- half-Heusler ScPtSb: r2SCAN meta-GGA atomic volume 21.4 Å³ per atom
- NiPdIn4 (P4/mmm): LAK atomic volume 22.3 Å³ per atom
- CuGaC4P2N2 (Cmm2): r2SCAN+D3(BJ)-ATM (remark: doubtful: it relaxed to a cell whose proportions differ from the given one's by over 8%) E_f 0.65 eV/atom
- Ba2PtAu (Amm2), at 6 GPa: DFT-LDA calculated band-gap energy 0.00 eV
- TiAuAl2 (P4/mmm): HSE06 hybrid DFT E_f -0.53 eV/atom
- AcZn2PN4 (I-42m), +0.75% biaxial strain in the (100) plane: TASK calculated minimum direct band gap 2.853 eV
- In2GaN3 (P-3m1): HSE06 hybrid DFT calculated band-gap energy 1.48 eV
- Cs2Au2ZrS3Se (P1): DFT (PBEsol) (remark: without LO-TO splitting) highest phonon wavenumber at q = 0 (without LO–TO splitting) 362 cm⁻¹
- Ta4AlW5 (P4/mmm), -1% biaxial strain in the (001) plane: EAM (force field) atomic volume 16.7 Å³ per atom
- ordered Cd0.5Hg0.5S0.5Te0.5 (Pmm2): PBEsol+D3(BJ) (remark: doubtful: it includes the strain energy of another functional's geometry) E_f -0.31 eV/atom
- Ba3La (I4/mmm): DFT (PBEsol) calculated density 4.742 g/cc, mean nearest-neighbor separation 4.086 Å, a-axis length 5.778 Å, length of lattice vector c 11.56 Å, ⟨d_NN⟩ (La site, 12-fold coordination) 4.086 Å
- Mg4Mn4Si3Ge (I4mm), +1% uniaxial strain along [110]: HSE06 hybrid DFT (remark: not the ground state; doubtful) atomic volume 18.3 Å³ per atom
- CaMgSF2 (P4mm): DFT (PBEsol) compression modulus 73 GPa
- FrLiCdTeSe (C222_1): r2SCAN meta-GGA calculated minimum direct band gap 1.987 eV
- BaZnGa (P-6m2): DFT (PBEsol) orientationally averaged ρλ figure of merit 13.95 10⁻¹⁶ Ω m², resistivity–mean free path product in the basal plane 10.85 10⁻¹⁶ Ω m², ρ × λ parallel to the c axis 32.53 10⁻¹⁶ Ω m², ν_VRH 0.333, polycrystalline longitudinal elastic wave velocity v_l 3.237 km/s, polycrystalline transverse sound velocity 1.622 km/s
- GeSiCSn (P-4m2): DFT (PBEsol) E_f 0.50 eV/atom
- Zr3MoIn2C2 (P3m1): DFT (PBEsol) (remark: doubtful) λ 0.177
- trigonal LiNbO3, -1% biaxial strain in the (11-20) plane: PET-OMat-S (machine-learned potential) atomic volume 10.9 Å³ per atom [measured: unstrained LiNbO3 (R3c): volume 10.62 Å³/atom (300 K, diffraction)]
- TiRu2Ge (P4/mmm): GAM frequency of the lowest Γ-point optical mode (negative values denote imaginary frequencies) 178.8 cm⁻¹
- Sr2LaHfO6 (C2/m): r2SCAN meta-GGA density of states N(E) averaged over approximately E_F ± 0.4 eV 0.948 states/eV per atom, highest Γ-point phonon frequency of the simulation cell 687.3 cm⁻¹
- antiperovskite Mn4N (Pm-3m): HSE06 hybrid DFT frequency of the lowest Γ-point optical mode (negative values denote imaginary frequencies) 191.3 cm⁻¹
- BiSbIn2O6 (Pmn2_1), +2% uniaxial strain along [001], other dimensions held: optB88-vdW E_strained − E_unstrained 3.061 meV/atom, uniaxial stress (+ tensile, − compressive) 3.532 GPa
- Zr4Se3S (I4mm): RPA@r2SCAN E_f -1.43 eV/atom
- MnAg2AuS4 (I-42m), +0.5% biaxial strain in the (001) plane: r2SCAN meta-GGA strain component in the direction normal to (001) -0.950 %
- PdAuIn2 (P-3m1), -3% biaxial strain in the (0001) plane: HSE12 calculated band-gap energy 0.00 eV
- CuNbO3 (C2/m), +2% biaxial strain in the (001) plane: r2SCANh calculated minimum direct band gap 1.953 eV, E_strained − E_unstrained 3.812 meV/atom, average in-plane stress (tensile positive) 2.186 GPa [measured: unstrained CuNbO3 (C2/m): smallest direct gap 2.09 eV (powder, diffuse reflectance)]
- Au4AgIn (C2/m), -1.6% uniaxial strain along [001]: HSE06 hybrid DFT frequency of the lowest Γ-point optical mode (negative values denote imaginary frequencies) 39.84 cm⁻¹
- ordered In0.5Ga0.5S (R3m), +1% uniaxial strain along [0001], other dimensions held: HSE06+D3(BJ) frequency of the lowest Γ-point optical mode (negative values denote imaginary frequencies) 23.57 cm⁻¹
- Cd3HgZn2Te6 (P3m1): r2SCAN+D3(BJ) E_f -0.45 eV/atom
- ScNbO4 (C2/m), +0.8% biaxial strain in the (001) plane: DFT (PBEsol) atomic volume 13.7 Å³ per atom
- Ba3SrNb2O9 (P-3m1), -4.5% biaxial strain in the (10-10) plane, other dimensions held: r2SCAN+D3(BJ)+SOC E_strained − E_unstrained 57.17 meV/atom, average in-plane stress (tensile positive) -15.27 GPa
- ScGaZnO4 (R3m), -0.75% biaxial strain in the (0001) plane: r2SCAN meta-GGA (remark: without LO-TO splitting) highest phonon wavenumber at q = 0 (without LO–TO splitting) 666 cm⁻¹